Simulation summary

Compound & Space group & Case & Theory & Result & observed \\
\hline
Ti$_2$CSn MAX phase & - & Ge$_{\mathrm{Sn}}$ defect, under +1.6% of biaxial strain in the (0001) plane (on the ordered crystal's own axes), 1 in 8 & PBEsol & unit-cell edge length a 3.190 Å; unit cell dimension c 13.40 Å; average distance from the dopant site to its 12 nearest neighbors 3.031 Å; volume change per atom -0.820 % & - \\
GaScO$_3$ & R3c & Sn$_{\mathrm{Sc}}$ defect, 25% Sn & PBEsol & unit-cell edge length a 5.222 Å; unit cell dimension c 13.74 Å; average distance from the dopant site to its 6 nearest neighbors 2.212 Å; volume change per atom 2.323 % & - \\
Mg5ZnO6 & P2/m & - & PBE & unit-cell edge length a 5.219 Å; unit-cell edge length b 3.016 Å; unit cell dimension c 7.381 Å; lattice angle β of the conventional cell 90.02 degrees & - \\
orthorhombic barium hydride & - & Y$_{\mathrm{Ba}}$ defect, 1 in 8 & r2SCAN & unit-cell edge length a 6.687 Å; unit-cell edge length b 4.095 Å; unit cell dimension c 7.580 Å; average distance from the dopant site to its 9 nearest neighbors 2.357 Å; volume change per atom -6.161 % & - \\
ordered Cd$_{0.5}$Zn$_{0.5}$TiO$_3$ & R3 & - & PBEsol & unit-cell edge length a 5.164 Å; unit cell dimension c 14.26 Å & - \\
CrTiC$_2$ & R$\bar{3}$m & - & r2SCAN & unit-cell edge length a 2.949 Å; unit cell dimension c 14.53 Å; ρ 5.638 g/cm³; average nearest-neighbour interatomic distance 2.072 Å; shortest interatomic contact 2.054 Å & - \\
GdPt2Sn & P63/mmc & - & PBEsol & unit-cell edge length a 4.529 Å; unit cell dimension c 9.002 Å & a = 4.532, c = 9.065 Å (X-ray diffraction) \\
Sc2PBr3 & P4/mmm & - & PBE & unit-cell edge length a 5.375 Å; unit cell dimension c 5.315 Å & - \\
Ge5Si3 & Pmm2 & As substituting for Ge (next to 4 Ge), 1 in 20 & r2SCAN & unit-cell edge length a 3.935 Å; unit-cell edge length b 7.901 Å; unit cell dimension c 5.581 Å; average distance from the dopant site to its 4 nearest neighbors 2.497 Å; volume change per atom 0.187 % & - \\
TaTiSi$_4$ & F222 & Mo$_{\mathrm{Ti}}$ defect, 1 in 6 & r2SCAN & unit-cell edge length a 4.761 Å; unit-cell edge length b 8.310 Å; unit cell dimension c 8.589 Å; average distance from the dopant site to its 14 nearest neighbors 2.842 Å; volume change per atom -0.287 % & - \\
TaVC$_2$ & P4/mmm & - & r2SCAN & unit-cell edge length a 3.074 Å; unit cell dimension c 4.323 Å & - \\
In2GaSb3 & P3m1 & Cd substituting for In (site 2 of 2), 1 in 8 & r2SCAN & unit-cell edge length a 4.519 Å; unit cell dimension c 11.18 Å; average distance from the dopant site to its 4 nearest neighbors 2.779 Å; volume change per atom -0.857 % & - \\
Ga$_{10}$AlInP$_{10}$As$_2$ & #1 & - & PBEsol & unit-cell edge length a 7.765 Å; unit-cell edge length b 7.873 Å; unit cell dimension c 10.28 Å & - \\
CuAu-type BiNa & - & Ge$_{\mathrm{Bi}}$ defect, 12.5% Ge & PBE & unit-cell edge length a 3.422 Å; unit cell dimension c 4.899 Å; average distance from the dopant site to its 12 nearest neighbors 3.409 Å; volume change per atom -1.457 % & - \\
NbTiSr$_2$O$_6$ & I4/m & Y$_{\mathrm{Sr}}$ defect, 25% Y & PBEsol & unit-cell edge length a 5.552 Å; unit cell dimension c 7.908 Å; average distance from the dopant site to its 12 nearest neighbors 2.747 Å; volume change per atom -1.247 % & - \\
Pd$_3$Fe & Pmmm & - & PBE & unit-cell edge length a 2.764 Å; unit-cell edge length b 3.802 Å; unit cell dimension c 5.591 Å; ρ 10.60 g/cm³; average nearest-neighbour interatomic distance 2.711 Å; shortest interatomic contact 2.686 Å & - \\